DFT-PBEsol predicts that TiSiC$_{2}$ (P3m1, no. 156) (remark: without LO-TO splitting) has an ω$_{max}$(Γ) of 720 cm⁻¹.
PBE+D3(BJ) gives WS$_{2}$ (P6$_{3}$/mmc, no. 194) (+4.5% biaxial strain in the (0001) plane) a volume per atom of 18.8 Å^3/atom. Measurements on unstrained WS2 (P63/mmc) find a volume of 17.68 Å³/atom (diffraction).
DFT-PBEsol predicts that In2Ga3P2As3 (Imm2) (-4.5% uniaxial strain along [001]) has an electron effective mass of 0.04 m0.
DFT-PBE predicts that TiS (P$\bar{6}$m2, no. 187) (+1% uniaxial strain along [0001]) has an average Fermi velocity of 2.148 10⁵ m/s, an energy difference ΔE with respect to the unstrained lattice of 0.991 meV per atom and a uniaxial stress σ (positive in tension) of 2.668 GPa.